Q: What does PET-OMAD-S (machine-learned potential) give for Cu2 Pt1 Ti1 [No. 225] (remark: without LO-TO splitting)?
A: The highest Γ-point phonon frequency is 245 cm^-1.

Q: What does HSE06@PBE give for LiZnP [F-43m] (-2.25% uniaxial strain along [111])?
A: The calculated smallest direct gap is 2.553 eV.

Q: What does GGA-PBEsol give for In1 Lu2 N3 [No. 164]?
A: The hole effective mass mh* harmonically averaged over directions is 0.395 m₀, the VRH shear modulus G is 110.4 GPa, the VRH Young's modulus is 275.8 GPa, the c11 is 360.3 GPa and the c12 is 103.6 GPa.

Q: What does rSCAN give for LiAlSi [F-43m] (at 7.5 GPa)?
A: The atomic volume is 16 A^3/atom.
Experimentally, LiAlSi (F-43m) at ambient pressure has a volume of 17.38 Å³/atom (diffraction).

Task: estimate the GGA-PBE result for WC-type NbN [P-6m2] (+2% uniaxial strain along [11-20], other dimensions held).
Answer: mean density of states in a window of roughly ±0.2 eV centred on EF 0.116 states/eV per atom, strain-induced change in total energy 7.499 meV per atom and uniaxial stress σ (positive in tension) 10.73 GPa

Q: What does DFT-LDA give for In1 Li2 Mg1 [No. 225]?
A: The c44 is 47.53 GPa and the ν (Hill average) is 0.217.

Q: What does GGA-PBE give for zinc-blende GaP [F-43m] (-2.25% biaxial strain in the (001) plane, other dimensions held)?
A: The calculated energy band gap is 1.5 eV.
In experiments on unstrained GaP (F-43m), the band gap is 2.24 eV (300 K).

Task: estimate the GGA-PBEsol result for MoAg2 [Immm].
Answer: mean density of states in a window of roughly ±0.2 eV centred on EF 1.005 states/eV per atom, average vF 3.016 10⁵ m/s, spin polarization near the Fermi level 24.36 %, VRH shear modulus G 39.54 GPa, VRH Young's modulus 110.0 GPa and maximum spin magnetic moment on a single atom 0.520 μB

Q: What does GGA-PBE give for diamond (C) (at 8 gigapascals)?
A: The calculated energy band gap is 4.2 eV.
In experiments on C (diamond, Fd-3m) at ambient pressure, the band gap is 5.4 eV (0 K).

Q: What does GGA-PBEsol give for delta-TiN?
A: The theoretical density is 5.531 g/cm^3, the mean nearest-neighbour (NN) spacing is 2.102 Å, the unit cell dimension a is 4.204 Å and the average distance between Ti and its 6 nearest neighbours is 2.102 Å.
As measured, it has a density of 5.3 g/cm³ and a = 4.242 Å (fcc rocksalt, ceramic, X-ray diffraction).

Q: What does GGA-PBEsol give for fcc Ag (ε_biax = +1.5% in the (001) plane)?
A: The mean density of states in a window of roughly ±0.2 eV centred on EF is 0.265 states/eV per atom, the average vF is 14.09 10⁵ m/s, the intraband plasma frequency ωp (isotropic average) is 9.176 eV, the intraband plasma frequency ωp (E ∥ ab) is 9.184 eV, the intraband plasma frequency ωp (E ∥ c) is 9.160 eV and the directionally averaged resistivity–mean free path product is 8.373 10⁻¹⁶ Ω m².
In the lab, unstrained Ag (Fm-3m) shows a plasma energy of 9.17 eV (Drude fit to measured dielectric function) and a plasma energy of 9.02 eV (Drude fit to optical data).

Task: estimate the r2SCAN+SOC result for TaNbP2 [P4/mmm].
Answer: atomic volume 16 A^3/atom

Q: What does GGA-PBEsol give for Ba1 P2 Zn2 [No. 139]?
A: The atomic volume is 20 A^3/atom.
Measurements on it find a volume of 21.37 Å³/atom (diffraction).

Task: estimate the HSE result for ordered AlP₀.₅Sb₀.₅ [No. 115].
Answer: calculated energy band gap 1.3 eV

Q: What does GGA-PBEsol give for LiPF6 [R-3]?
A: The VRH shear modulus G is 19.11 GPa, the VRH Young's modulus is 43.61 GPa, the c11 is 38.56 GPa, the c12 is -0.86 GPa and the c13 is 15.15 GPa.

Task: estimate the r²SCAN result for antiperovskite La₃InN [No. 221].
Answer: mean density of states in a window of roughly ±0.2 eV centred on EF 0.446 states/eV per atom, intraband plasma frequency ωp (isotropic average) 3.066 eV and directionally averaged resistivity–mean free path product 25.00 10⁻¹⁶ Ω m²

Q: What does GGA-PBEsol give for CrB-type NiB?
A: The largest B–ligand distance in the first coordination shell is 1.787 Å.

Q: What does r²SCAN give for NiRuAl2 [P4/mmm]?
A: The atomic volume is 13 A^3/atom.

Q: What does GGA-PBEsol give for PdTe2 [P-3m1] (at 2 GPa)?
A: The mean density of states in a window of roughly ±0.2 eV centred on EF is 0.476 states/eV per atom, the average vF is 6.958 10⁵ m/s, the VRH shear modulus G is 35.60 GPa, the VRH Young's modulus is 93.47 GPa, the c11 is 143.7 GPa and the c12 is 62.94 GPa.

Task: estimate the GGA-PBEsol result for rock-salt SrO.
Answer: VRH shear modulus G 59.95 GPa, VRH Young's modulus 148.3 GPa, c11 185.6 GPa, c12 48.15 GPa, c44 54.73 GPa and ν (Hill average) 0.237
As measured, SrO (Fm-3m) has a shear modulus of 59 GPa (cubic, 293 K, polycrystal average from single-crystal data), a Young's modulus of 142.3 GPa (300 K, Hill average of single-crystal elastic constants), a C11 of 173 GPa, a C12 of 43.5 GPa (rock salt, single crystal), a C44 of 56 GPa (single crystal, single-crystal ultrasonics) and a Poisson's ratio of 0.21.

Q: What does GGA-PBEsol give for Ge1 Nb1 Ti1 [No. 156]?
A: The atomic volume is 17 A^3/atom.

Task: estimate the r²SCAN result for WMoSi4 [Cmmm].
Answer: atomic volume 13 A^3/atom

Q: What does PBE+D3(BJ) give for As1 B1 Ga1 N1 [No. 187]?
A: The unit cell dimension a is 3.293 Å, the unit-cell parameter c is 6.679 Å, the theoretical density is 4.485 g/cm^3, the mean nearest-neighbour (NN) spacing is 1.901 Å, the shortest center-to-vertex distance in the N coordination polyhedron is 1.901 Å and the largest N–ligand distance in the first coordination shell is 1.901 Å.

Task: estimate the GGA-PBEsol result for ordered Hg₀.₅Zn₀.₅S [No. 186].
Answer: atomic volume 22 A^3/atom